[GGA-PBEsol] F₅GaK₂ [P4/mmm]: Voigt–Reuss–Hill shear modulus = 11.70 GPa, E_Hill = 30.47 GPa, elastic modulus C11 = 42.89 GPa, elastic modulus C12 = 4.97 GPa, elastic modulus C13 = 12.56 GPa
[MACE-MPA-0 (machine-learned potential)] Al₄GaSb₅ [I4̄m2]: elastic modulus C44 = 33.38 GPa, Poisson's ratio (Voigt–Reuss–Hill average) = 0.293, empirical Vickers hardness estimate = 3.828 GPa, polycrystalline longitudinal sound velocity = 4.452 km/s, shear sound speed (polycrystalline) = 2.408 km/s, Debye temperature derived from elastic moduli = 257.9 K
[GGA-PBEsol] C₃FLiO₉Y₂ [P6̄m2]: elastic modulus C33 = 211.1 GPa, elastic modulus C44 = 24.23 GPa, largest normal-mode wavenumber at the simulation cell's Brillouin-zone center = 1513 cm⁻¹, Poisson's ratio (Voigt–Reuss–Hill average) = 0.325, polycrystalline longitudinal sound velocity = 6.749 km/s, shear sound speed (polycrystalline) = 3.433 km/s
[rev-vdW-DF2] Sc6BiSbPS3 [C2] (remark: doubtful: it includes the strain energy of another functional's geometry): formation energy from the elements = -1.52 eV/atom
[HSE] GeInTe₂ [R3̄m]: density of states within about 0.2 eV of the Fermi energy = 0.356 states/eV per atom, average electron speed at the Fermi level = 8.501 10⁵ m/s
[r2SCAN+SOC] Pd₃Se₂ [R32]: density of states within about 0.4 eV of the Fermi energy = 0.380 states/eV per atom
[HSE] TiAuZnSi [Pmmm]: shear sound speed (polycrystalline) = 2.515 km/s, Debye temperature derived from elastic moduli = 338.0 K
[r2SCAN+D4] Al₄As₃B₂P₃ [P3m1]: harmonic average of the effective mass of holes over crystal directions = 0.360 m_0
[HSE] SnTi₃ [Pm3̄m], uniaxial [111] strain of +0.5% (remark: without LO-TO splitting): highest Γ-point phonon frequency = 260 cm⁻¹
[MS0] AsLuO₆Sr₂ [C2/m] (remark: doubtful): harmonic average of the effective mass of holes over crystal directions = 2.239 m_0
[r²SCAN] Hg₂S₂Se₃Zn₃ [R3m]: volumetric mass density = 6.229 g cm⁻³, average nearest-neighbour interatomic distance = 2.446 Å, unit-cell edge length a = 4.058 Å, cell length c = 50.37 Å, avg. NN distance at the Hg site (4 neighbors) = 2.586 Å
[MACE-MPA-0 (machine-learned potential)] HfRu₃Sc₂ [P4/mmm]: bulk modulus = 154 GPa
[r²SCAN] BaCoLaSe₄ [I4mm]: density of states within about 0.2 eV of the Fermi energy = 0.336 states/eV per atom
[LDA] B₂GaN₂P [P3m1], using the AlB₂N₂P cell parameters: theoretical bandgap energy = 0.00 eV
[r2SCAN+D3(BJ)] orthorhombic SZO [Pnma], [010], [100] shear strain component = +6.75%: theoretical smallest valence-to-conduction band gap at the same k-point = 4.111 eV
[rev-vdW-DF2] ZrTi2N3 [P4/nmm] (remark: doubtful: it includes the strain energy of another functional's geometry): formation energy from the elements = -1.89 eV/atom
[r2SCAN+D3(BJ)-ATM] Au₂K₆SSe₃ [R3] (remark: doubtful: it includes the strain energy of another functional's geometry): formation energy from the elements = -1.14 eV/atom
[PBEsol+DMFT] BaPbMo2O6 [Fm-3m]: theoretical bandgap energy = 0.00 eV
[PET-OMat-S (machine-learned potential)] FeNb₂PtSn₂ [I4̄2d], +3% biaxial strain in (100), no Poisson relaxation (remark: without LO-TO splitting): highest Γ-point phonon frequency = 236 cm⁻¹
[HISS] Ge₄Si [C2/m]: theoretical bandgap energy = 1.21 eV; vs experimental value: Ge0.8Si0.2 (alloy, Fd-3m): band gap 0.86 eV (single crystal)
[r²SCAN] F₆PdRb₂ [P3̄m1], using the K₂PdF₆ cell parameters: average nearest-neighbour interatomic distance = 2.111 Å, avg. NN distance at the Rb site (12 neighbors) = 2.868 Å
[r²SCAN] Co₆Lu₃ScTi₂ [Cm] (remark: doubtful): total magnetic moment per atom = 0.26 μ_B/atom
[GGA-PBEsol] Cu₂Si₂Sr [I4/mmm]: volume = 16.8 Å3/atom; vs experimental value: volume 17.64 Å³/atom (diffraction)
[LDA] CsGe₂H₆Na [Pm]: formation energy from the elements = -0.23 eV/atom
[r²SCAN] La₃RuZn₂ [P4/mmm], -2.4% biaxial strain parallel to (001): min. optical phonon freq. at Γ (imag. as negative) = 43.15 cm⁻¹
[SevenNet-0 (machine-learned potential)] AlLa₃Y₂ [P4/mmm] (remark: without LO-TO splitting): highest Γ-point phonon frequency = 192 cm⁻¹
[GGA-PBEsol] Cd₃HgS₄Sn₄ [Cm]: Debye temperature derived from elastic moduli = 160.3 K
[evGW0@PBEsol] CaI₄Tl₂ [C2/m]: theoretical smallest valence-to-conduction band gap at the same k-point = 4.095 eV
[MVS] O₈PtSn₃ [Immm]: electron effective mass = 0.36 m_0
[GGA-PBEsol] CuIn₃Sb₂Te₂ [P4̄m2], uniaxial [100] strain of -1%: min. optical phonon freq. at Γ (imag. as negative) = 32.46 cm⁻¹
[MS2] LaMgPd₂Si [I4̄m2]: volume = 19.5 Å3/atom
[HSE] Br₅ClCs₂Ge [I4mm]: unit-cell edge length a = 7.710 Å, cell length c = 10.97 Å, volumetric mass density = 3.940 g cm⁻³, average nearest-neighbour interatomic distance = 2.754 Å